Calculated properties

[r²SCAN] NbHfC₂ (R3̄m): cell volume per atom = 11.8 Å³ per atom
[r²SCAN] Na4Au2O (I4/mmm), (101) surface: surface energy γ = 0.37 J m⁻²
[r²SCAN] Ra₃SiO (Pnma): heat of formation = -1.20 eV atom⁻¹
[r²SCAN] In6Sn5 (I4/mmm): heat of formation = 0.10 eV atom⁻¹
[r²SCAN] SrB₄O₇ (strontium tetraborate) (Pmn2₁): theoretical band gap = 8.01 eV; vs measured: optical gap = 10.33 eV (orthorhombic Pmn21, optical absorption edge)
[r2SCAN+U] VTi₂O₆ (Pmn2₁): heat of formation = -3.01 eV atom⁻¹
[AMSET without the carriers' screening of phonons (r2SCAN's bands fitted to HSE06's, with spin-orbit coupling)] Ag2CdSiTe3S (Cm): μ_h (AMSET, 300 K) = 59 cm²/(V s), p-type PF_max (AMSET, 300 K) = 7.4 μW/(cm K²), p-type Seebeck coefficient S (10¹⁹ cm⁻³, 300 K, AMSET) = 279 μV/K, dimensionless figure of merit at 300 K, optimized over hole concentration, for an assumed phonon thermal conductivity = 0.19, AMSET-calculated p-type mobility at 300 K along the axis with the second-highest mobility = 35 cm²/(V s), inverse hole lifetime due to polar phonons in the impurity-free crystal at 300 K = 52.9 per ps
[Boltzmann equation in r2SCAN] GaAlN2 (P3m1), temperature: 300: mean phonon thermal conductivity at 300 K calculated with the r2SCAN functional = 186.8 W/(m K), r2SCAN BTE phonon thermal conductivity κ_ph in the direction of poorest heat conduction at 300 K = 134.40 W/(m K), lattice thermal conductivity anisotropy ratio κ_max/κ_min at 300 K (BTE, r2SCAN) = 1.58, mean relative spectral width of the phonon modes at 300 K from Boltzmann transport theory at the r²SCAN level = 0.30 %, wave-like tunneling fraction of the lattice thermal conductivity at 300 K from the Boltzmann transport equation with r2SCAN = 0.00 %
[r²SCAN] Au₃PdH (P4/nmm): heat of formation = -0.04 eV atom⁻¹
[r2SCANh] SrC₂O₂N₂ (strontium cyanate) (R3c): heat of formation = -1.37 eV atom⁻¹
[r²SCAN] Ti2MoC2N (R-3m): cell volume per atom = 9.9 Å³ per atom
[r2SCAN+DMFT on the frontier bands at 600 K, paramagnetic] GdTiO3 (Pnma), bands: r2scan, kelvin: 600: band gap in the paramagnetic state (frontier-band DMFT) = 1.7 eV, screened local moment along a single axis in paramagnetic frontier-band DMFT = 1 μB
[r²SCAN] Ni₂CoSi₆ (Immm), (101) face, ISPIN = 1: surface energy γ = 1.38 J m⁻²
[r2SCAN+rVV10] Ba3Rh2F12 (Pn-3m): heat of formation = -3.13 eV atom⁻¹
[r2SCAN0] La2Si3O9 (P63/m) (remark: without LO-TO splitting): highest Γ-point phonon frequency = 1109 cm^-1
[HSE06] SnPbGe₂Te₄ (Cm): theoretical band gap = 0.79 eV
[r2SCAN+rVV10] Bi₄Cd₂Mg₂Li₃Na (P4̄2m): cell volume per atom = 26.8 Å³ per atom
[r²SCAN] arsenopyrite-type FeAsSe: density = 7.40 g/cc, energy relative to competing phases = 82 meV per atom, E_coh per atom = 3.56 eV atom⁻¹; vs measured: density = 7.24 g/cm³ (arsenopyrite type, 298 K, X-ray density)
[TASK] Ti₂La₃Ge₂Si₂N₁₁ (P4₂bc): theoretical difference between the minimum direct gap and the fundamental gap with the TASK functional = 0.00 eV
[Boltzmann equation in r2SCAN] GdSiBO₅ (P3₁): wave-like tunneling fraction of the lattice thermal conductivity at 300 K from the Boltzmann transport equation with r2SCAN = 11.15 %, mean relative spectral width of the phonon modes at 300 K from Boltzmann transport theory at the r²SCAN level = 1.71 %
[r2SCAN+U] CrAl₇Be₄O₁₆ (Pm) (remark: without LO-TO splitting): highest Γ-point phonon frequency = 966 cm^-1
[HSEsol] stannite ZnAg₂SiSe₄: theoretical band gap = 1.39 eV
[r²SCAN] CoPaGe (F4̄3m): density = 10.56 g/cc, E_coh per atom = 5.52 eV atom⁻¹
[r2SCANh] ZnBe₄C₅N₁₀ (C2): density = 2.50 g/cc, energy relative to competing phases = 49 meV per atom